Simulation summary

Task: estimate the MACE-MPA-0 (machine-learned potential) result for tetragonal Li2TaNbO6 (P4/m, No. 83).
Answer: bulk modulus 140 GPa

Task: estimate the MACE-MPA-0 (machine-learned potential) result for Cu4GeP10 (R3m).
Answer: bulk modulus 57 GPa

Task: estimate the GGA-PBEsol result for cubic TiLi2Al (Fm-3m, No. 225).
Answer: bulk modulus 62 GPa

Task: estimate the DFT-LDA result for tetragonal Ga2AlAs3 (I-4m2, No. 119).
Answer: bulk modulus 74 GPa

Q: What does r2SCAN+rVV10 give for rhombohedral PbAs2Se2Te2 (R-3m, No. 166)?
A: The bulk modulus is 37 GPa.

Q: What does PET-MAD-S 1.6 (machine-learned potential) give for trigonal HgGeBi2 (P3m1, No. 156)?
A: The bulk modulus is 39 GPa.

Q: What does r²SCAN give for tetragonal Sc2AlN3 (P4/mmm, No. 123)?
A: The bulk modulus is 222 GPa.

Task: estimate the Stillinger-Weber (force field) result for HgCd3S3Se (P3m1).
Answer: bulk modulus 61 GPa

Task: estimate the PET-OMat-S (machine-learned potential) result for Ta2Si3C5 (R3m).
Answer: bulk modulus 196 GPa

Q: What does GGA-PBEsol give for orthorhombic AsNbO4 (Cmmm, No. 65)?
A: The bulk modulus is 165 GPa.

Q: What does PET-OMat-S (machine-learned potential) give for trigonal HfMoN2 (P3m1, No. 156)?
A: The bulk modulus is 272 GPa.

Task: estimate the MACE-MPA-0 (machine-learned potential) result for hexagonal AlN (P6_3/mmc, No. 194) (NiAs-type before relaxation).
Answer: bulk modulus 274 GPa
As measured, AlN (wurtzite, P63mc) has a bulk modulus of 207.9 GPa.

Q: What does SevenNet-l3i5+D3(BJ) (machine-learned potential) give for monoclinic HfZrI4Cl4 (P2, No. 3)?
A: The bulk modulus is 10 GPa.

Q: What does PET-MAD-S 1.6 (machine-learned potential) give for CsHgF3 (Pm-3m) (on the lattice of CsPbF3)?
A: The bulk modulus is 22 GPa.

Q: What does r²SCAN give for CdO (P63mc)?
A: The bulk modulus is 108 GPa.
Experiment gives CdO (Fm-3m) a bulk modulus of 150 GPa (powder, high-pressure X-ray diffraction).

Task: estimate the PET-OMAD-S (machine-learned potential) result for rhombohedral ZrTa4C5 (R-3m, No. 166).
Answer: bulk modulus 288 GPa

Q: What does SevenNet-l3i5 (machine-learned potential) give for trigonal SrZrI2 (P-3m1, No. 164)?
A: The bulk modulus is 42 GPa.

Task: estimate the PET-OMat-S (machine-learned potential) result for monoclinic Pd3NiGeSi3 (Pm, No. 6).
Answer: bulk modulus 139 GPa

Q: What does EAM (force field) give for W3Ni (Pm-3m)?
A: The bulk modulus is 155 GPa.

Q: What does MACE-MPA-0 (machine-learned potential) give for Co2IrAg (Pmm2)?
A: The bulk modulus is 149 GPa.

Q: What does PET-OMat-S (machine-learned potential) give for orthorhombic ZrMo3Fe3Si6 (Cmm2, No. 35) (remark: not the ground state)?
A: The bulk modulus is 172 GPa.

Q: What does GGA-PBE give for hexagonal Zr2TaNbN4 (P-6m2, No. 187)?
A: The bulk modulus is 282 GPa.

Task: estimate the GGA-PBEsol result for cubic CsRbAu2 (Fm-3m, No. 225).
Answer: bulk modulus 18 GPa

Task: estimate the GFN1-xTB (tight binding) result for trigonal Ge5C3 (P3m1, No. 156).
Answer: bulk modulus 102 GPa